DFT results

cubic ordered Mg₀.₇₅Zn₀.₂₅Se (No. 215), Te_{Se}, 6.25% Te
functional: HSE06 hybrid DFT
computed widest DOS gap near the Fermi level EF: 3.017 eV
computed energy of the lowest unoccupied state relative to the highest occupied state: 3.017 eV

monoclinic TaCl₄ (No. 12), V_{Cl}× (site 2 of 3), 40-atom cell
functional: r²SCAN+D3(BJ)
computed widest DOS gap near the Fermi level EF: 1.211 eV
computed energy of the lowest unoccupied state relative to the highest occupied state: 0.021 eV

Zr3N4 (R-3m), O substituting for N (3-fold site), 1 in 28
functional: TASK
computed widest DOS gap near the Fermi level EF: 1.800 eV
computed energy of the lowest unoccupied state relative to the highest occupied state: 0.000 eV
observed: undoped Zr3N4 (phase not stated): band gap 2.2 eV (approximate value)

cubic perovskite SrSiO₃, Ge_{Si}, 1 in 8
functional: r2SCAN meta-GGA
computed widest DOS gap near the Fermi level EF: 3.124 eV
computed energy of the lowest unoccupied state relative to the highest occupied state: 3.124 eV

Ca2Al2O5 (Ima2), Gd substituting for Ca, 1 in 8
functional: mTASK
computed widest DOS gap near the Fermi level EF: 3.819 eV
computed energy of the lowest unoccupied state relative to the highest occupied state: 1.997 eV

triclinic In₄Al₂P₅Sb (No. 1)
functional: TPSSh
computed widest DOS gap near the Fermi level EF: 1.260 eV
computed energy of the lowest unoccupied state relative to the highest occupied state: 1.260 eV

K2NiF4-type Ba₂ZrO₄, S_{O} (next to 2 Zr), 1 in 20
functional: HSE06 hybrid DFT
computed widest DOS gap near the Fermi level EF: 4.199 eV
computed energy of the lowest unoccupied state relative to the highest occupied state: 4.199 eV

Sr3VSi2O8 (P-3m1), As substituting for Si, 1 in 6
functional: DD-RSH-CAM
remark: doubtful
computed widest DOS gap near the Fermi level EF: 2.644 eV

LuSBr (Pmmn), P substituting for S, 1 in 8
functional: HSE06+D3(BJ)
computed widest DOS gap near the Fermi level EF: 1.913 eV
computed energy of the lowest unoccupied state relative to the highest occupied state: 1.270 eV
total magnetic moment per cell: 1 μB
maximum spin magnetic moment on a single atom: 0.548 μB

rhombohedral ordered In₀.₂₅Ga₀.₇₅P₀.₇₅As₀.₂₅ (No. 160)
functional: r²SCAN+rVV10
computed widest DOS gap near the Fermi level EF: 0.785 eV
computed energy of the lowest unoccupied state relative to the highest occupied state: 0.785 eV

tetragonal ordered BeSn₀.₅Si₀.₅P₂ (No. 82)
functional: PBE0
computed widest DOS gap near the Fermi level EF: 2.310 eV
computed energy of the lowest unoccupied state relative to the highest occupied state: 2.310 eV

MgCd3S2Se2 (R3m), neutral Mg vacancy, 32-atom cell
functional: PBE0-1/3
computed widest DOS gap near the Fermi level EF: 1.785 eV
computed energy of the lowest unoccupied state relative to the highest occupied state: 0.920 eV
total magnetic moment per cell: 2 μB
maximum spin magnetic moment on a single atom: 0.456 μB

monoclinic ordered Mg₀.₃₇₅Cd₀.₁₂₅Zn₀.₅O (No. 5), Ni_{Zn} (site 1 of 3), 1 in 8
functional: rev-vdW-DF2
remark: doubtful
computed widest DOS gap near the Fermi level EF: 0.507 eV

monoclinic ordered Mg₀.₄Cd₀.₄Zn₀.₂S (No. 8)
functional: r²SCAN+D4
computed widest DOS gap near the Fermi level EF: 2.519 eV
computed energy of the lowest unoccupied state relative to the highest occupied state: 2.519 eV

monoclinic ordered Cd₀.₁₂₅Zn₀.₈₇₅Se₀.₁₂₅Te₀.₈₇₅ (No. 6), V_{Te}× (site 3 of 7), 32-atom cell
functional: DFT (PBEsol)
computed widest DOS gap near the Fermi level EF: 1.001 eV
computed energy of the lowest unoccupied state relative to the highest occupied state: 1.001 eV

SiN2 (Pa-3), Pt substituting for Si, 1 in 8
functional: r2SCAN meta-GGA
computed widest DOS gap near the Fermi level EF: 3.692 eV
computed energy of the lowest unoccupied state relative to the highest occupied state: 3.692 eV

rhombohedral Li₂TlBiCl₆ (No. 148)
functional: DD-RSH-CAM
computed widest DOS gap near the Fermi level EF: 5.243 eV
computed energy of the lowest unoccupied state relative to the highest occupied state: 5.243 eV

La2NbO5 (I4/m)
functional: DD-r²SCANH
computed widest DOS gap near the Fermi level EF: 3.121 eV
computed energy of the lowest unoccupied state relative to the highest occupied state: 3.121 eV

B4 MgSe
functional: HSE06 hybrid DFT
computed widest DOS gap near the Fermi level EF: 3.616 eV
computed energy of the lowest unoccupied state relative to the highest occupied state: 3.616 eV
observed: MgSe (zinc blende, F-43m): band gap 4.05 eV (300 K)

orthorhombic BeGePAs (No. 24), Bi_{P}, 1 in 16
functional: HSE06 hybrid DFT
computed widest DOS gap near the Fermi level EF: 1.295 eV
computed energy of the lowest unoccupied state relative to the highest occupied state: 1.295 eV

cubic double perovskite Ba₂UZnO₆
functional: PBEsol+U
computed widest DOS gap near the Fermi level EF: 2.999 eV
computed energy of the lowest unoccupied state relative to the highest occupied state: 2.999 eV

tetragonal ordered In₀.₅Al₀.₅Sb (No. 115)
functional: HSE06 hybrid DFT
computed widest DOS gap near the Fermi level EF: 1.139 eV
computed energy of the lowest unoccupied state relative to the highest occupied state: 1.139 eV

trigonal ordered Mg₀.₁₂₅Zn₀.₈₇₅S₀.₅Se₀.₅ (No. 156), V_{S}× (site 1 of 4), 48-atom cell
functional: HSE06 hybrid DFT
computed widest DOS gap near the Fermi level EF: 2.346 eV
computed energy of the lowest unoccupied state relative to the highest occupied state: 2.346 eV

triclinic Cd₃HgZn₂Te₆ (No. 1), V_{Te}× (site 6 of 6), 36-atom cell
functional: GW (G0W0 from r²SCAN)
computed widest DOS gap near the Fermi level EF: 1.904 eV
computed energy of the lowest unoccupied state relative to the highest occupied state: 1.904 eV

triclinic ordered Mg₀.₅Hg₀.₅Se (No. 1), Li_{Hg} (site 1 of 2), 1 in 8
functional: HSE06 hybrid DFT
remark: doubtful: the run may have ended in a false, metastable or unconverged electronic or spin state
computed widest DOS gap near the Fermi level EF: 1.735 eV
computed energy of the lowest unoccupied state relative to the highest occupied state: 0.000 eV

trigonal KLi₂LuSb₂ (No. 164), Mg_{Li}, 1 in 18
functional: optB88-vdW
computed widest DOS gap near the Fermi level EF: 0.659 eV
computed energy of the lowest unoccupied state relative to the highest occupied state: 0.000 eV

Sb₂AsS₂, 2D sheet
functional: GAM
computed widest DOS gap near the Fermi level EF: 1.022 eV
computed energy of the lowest unoccupied state relative to the highest occupied state: 1.022 eV

SrCrF5 (C2/c)
functional: r²SCAN+rVV10
computed widest DOS gap near the Fermi level EF: 2.319 eV
computed energy of the lowest unoccupied state relative to the highest occupied state: 2.319 eV

monoclinic Mg₃Cd₃S₅Se (No. 6)
functional: M05
computed widest DOS gap near the Fermi level EF: 3.751 eV
computed energy of the lowest unoccupied state relative to the highest occupied state: 3.751 eV

rhombohedral Mn₂InTaO₆ (No. 146)
functional: r²SCAN0
computed widest DOS gap near the Fermi level EF: 5.031 eV
computed energy of the lowest unoccupied state relative to the highest occupied state: 5.031 eV
maximum spin magnetic moment on a single atom: 4.429 μB

Mg3Zn4S7 (Cm)
functional: DSH
computed widest DOS gap near the Fermi level EF: 4.599 eV
computed energy of the lowest unoccupied state relative to the highest occupied state: 4.599 eV

scheelite-type CaMoO₄, Cr_{Mo}, 1 in 4
functional: HSE06 hybrid DFT
computed widest DOS gap near the Fermi level EF: 3.831 eV
computed energy of the lowest unoccupied state relative to the highest occupied state: 3.831 eV
observed: undoped CaMoO4 (tetragonal scheelite, I41/a): band gap 4.5 eV (single crystal, optical absorption)